Computed values

Ta2W3Mo (space group Amm2); r²SCAN+SOC; volume: 16 Å³/atom
Al2BP3 (space group Imm2, no. 44), +1.5% biaxial strain in the (001) plane; MACE-MPA-0 (machine-learned potential); volume: 18 Å³/atom
Ca4MgS5 (space group Immm, no. 71); SevenNet-l3i5+D3(BJ) (machine-learned potential); volume: 21 Å³/atom
SrLaAg2Sb2 (space group P-3m1, no. 164); r²SCAN+rVV10; volume: 27 Å³/atom
Na3Ag3Sb2 (space group R-3m, no. 166), +1% uniaxial strain along [0001]; HSE06; volume: 27 Å³/atom
nickel monoaluminide (space group P2_13, no. 198); MS1; volume: 12 Å³/atom; vs observed: NiAl (Pm-3m): volume 11.96 Å³/atom (diffraction)
Cu2Sb (space group P63/mmc); PBEsol; volume: 16 Å³/atom; vs observed: Cu2Sb (P4/nmm): volume 16.28 Å³/atom (diffraction)
Rh2PdZn3 (space group P4/mmm, no. 123); PBEsol; volume: 13 Å³/atom